Calculations on Ti2V2C3 (space group R-3m) with r²SCAN, for the best-conducting or the mean polarisation (remark: above a zero of ε1 at 0.65 eV that is too damped to count) yield a lowest plasmon energy ħω_p (highest-conductivity or averaged polarization) of 12.28 eV.

With r2SCAN meta-GGA, we obtain for YTi2Fe9 (space group R-3m, no. 166) a net magnetic moment μ of 1.47 Bohr magnetons per atom.

With r2SCAN meta-GGA, we obtain for ZrGa2-type TiAl2 a volume per atom of 15.7 Å3/atom. In experiments on it, the volume is 16.09 Å³/atom (diffraction).

Calculations on Fe4CoAl (space group P4/mmm) with r2SCAN meta-GGA yield a heat of formation of -0.13 eV/atom.

With r²SCAN+rVV10, we obtain for cristobalite-type BPO4 (space group I-4) a crystallographic density D_x of 2.86 g cm⁻³, an energy relative to competing phases of -179 meV per atom and an energy of cohesion of 6.03 eV/atom. In experiments on BPO4 (I-4), the density is 2.802 g/cm³ (high-cristobalite type, X-ray density).

Calculations on MgCdSe2 (space group P-4m2, no. 115) with strained cells' stresses (r²SCAN+rVV10) yield an AMSET input longitudinal modulus of 73 GPa.

With HSE06 hybrid DFT, we obtain for CuGa3As2Te2 (space group C2, no. 5) a calculated min. direct gap of 0.93 eV.

Calculations on Pd3PtAl3Si (space group R3, no. 146) with r2SCAN meta-GGA yield a net magnetic moment μ of 0.00 Bohr magnetons per atom.

Calculations on Cu3NbTe2Se2 (space group Cmm2, no. 35) with AMSET without the carriers' screening of phonons (r²SCAN's bands fitted to HSE06's, with spin-orbit coupling) yield a μ_h (AMSET, 900 K) of 113 cm²/Vs, a (S²σ)_max for hole doping (AMSET, T = 900 K) of 25.4 μW/(cm K²), a Seebeck coefficient calculated with AMSET at 900 K and a hole concentration of 10¹⁹ cm⁻³ of 392 μV K⁻¹, a peak p-type ZT at 900 K with an assumed lattice thermal conductivity of 1.37, a hole drift mobility along the second-best axis at T = 900 K from AMSET of 102 cm²/Vs and an intrinsic hole–polar-phonon scattering rate at 900 K of 20.5 per ps.

Calculations on Cu2HgSnTe3S (space group Cm) with r²SCAN+rVV10 yield a volume per atom of 27.4 Å3/atom.

With Boltzmann equation in r²SCAN, we obtain for AgCd2GaO4 (space group I-42m, no. 121) (remark: without scattering by electrons) a ratio of κ_L in the most conductive direction to that in the least conductive at 300 K (Boltzmann transport, r²SCAN) of 1.16, a minimum over directions of the lattice thermal conductivity κ_l at 300 K from r2SCAN Boltzmann transport of 1.07 W m⁻¹ K⁻¹ and a mean phonon thermal conductivity at 300 K calculated with the r2SCAN functional of 1.19 W m⁻¹ K⁻¹.

Calculations on the (201) surface of Zr2Ti2N3 (space group C2/m) with r2SCAN meta-GGA yield a work function φ of 3.36 eV.

With HSE06+D3, we obtain for ScGaS3 (space group Cmc21, no. 36) a net magnetic moment μ of 0.00 Bohr magnetons per atom.

Calculations on Co2NbGa (space group Fm-3m, no. 225) with r2SCAN meta-GGA yield a bulk modulus K of 206 GPa.

With r²SCANh, we obtain for Ag4HgGe2S7 (space group Cc) a net magnetic moment μ of 0.00 Bohr magnetons per atom.

Calculations on MnIBr3 (space group P2/c, no. 13) with r²SCAN+U+rVV10 yield a crystallographic density D_x of 3.64 g cm⁻³ and an energy relative to competing phases of 171 meV per atom.